First-principles data

According to HSE03, K<sub>4</sub>Br<sub>3</sub>Cl (Pm-3m) has a calculated band gap of 5.6 eV.

At the HSE06@PBE level, MgHgI<sub>4</sub> (P2<sub>1</sub>/m) shows a calculated band gap of 2.5 eV.

According to r2SCAN, a (0 0 1)-oriented FeTi<sub>2</sub>S<sub>4</sub> surface (C2/m) (thickness t = 5.0 Å) (remark: doubtful) has a calculated band gap of 0.0 eV.

According to GLLB-SC, Si<sub>3</sub>Ge<sub>3</sub>N<sub>8</sub> (R-3m) has a calculated band gap of 4.5 eV.

At the PBEsol0 level, Cd<sub>2</sub>Hg<sub>2</sub>S<sub>3</sub>Se (Pmm2) shows a calculated band gap of 1.3 eV.

According to PW91, ZrSnSe<sub>4</sub> (P2/m) has a calculated band gap of 0.0 eV.

At the LDA level, CdZnMoWO<sub>8</sub> (P2) shows a calculated band gap of 2.4 eV.

According to PBEsol, the (110) surface of tetragonal SiS2 (I-42d) (13.3 Å film) has a calculated band gap of 2.4 eV.

At the vdW-DF-C09 level, HfZrAs<sub>4</sub> (Pmn2<sub>1</sub>) shows a calculated band gap of 0.0 eV.

At the HSE06 level, a 2D form of PbZnTe<sub>2</sub> (P6<sub>3</sub>mc) (2L) shows a calculated band gap of 1.3 eV.

According to r2SCANh, TaNbAsP (Cm) has a calculated band gap of 0.0 eV.

At the HSE06@PBE level, GaAlSb<sub>2</sub> (Cm) shows a calculated band gap of 1.1 eV.

At the HSE06 level, the (11-20) surface of AlBN2 (P3m1) (8.6 Å film) shows a calculated band gap of 3.9 eV.

According to PBE, SnZnSeTe (R3m) has a calculated band gap of 0.0 eV.

According to HSEsol, a (11-20)-oriented GaAlN<sub>2</sub> surface (R3m) (thickness t = 9.4 Å) has a calculated band gap of 3.3 eV.

At the RPBE level, AlIn (P4/mmm) shows a calculated band gap of 0.0 eV.

According to HSE06@PBE, a 2D form of Hf<sub>3</sub>ZrSSe<sub>7</sub> (Cm) (2L) has a calculated band gap of 1.2 eV.

According to PBE0, diamond-cubic Ge has a calculated band gap of 0.9 eV.

According to HSEsol, a 2D form of InGaSe<sub>2</sub> (P6<sub>3</sub>mc) (1 ML) has a calculated band gap of 2.4 eV.

At the PBE level, TaNbC<sub>2</sub> (Pmm2) shows a calculated band gap of 0.0 eV.

At the r2SCAN level, a (0 1 0)-oriented WMoSi<sub>4</sub> surface (P2<sub>1</sub>/m) (thickness t = 6.8 Å) shows a calculated band gap of 0.0 eV.

At the LDA level, the (010) surface of SnS (Pnma) (8.0 Å film) shows a calculated band gap of 1.0 eV. Experiment gives bulk SnS (Pnma) a band gap of 1.01 eV (powder, diffuse reflectance spectroscopy).

According to HSE06@PBE, a 2D form of CdCl<sub>2</sub> (R-3m) (2L) has a calculated band gap of 5.1 eV. In the lab, bulk CdCl2 (R-3m) shows a band gap of 6.4 eV (single crystal, near-normal-incidence reflectance).

At the PBEsol level, GeSiO<sub>4</sub> (P2<sub>1</sub>2<sub>1</sub>2) shows a calculated band gap of 2.9 eV.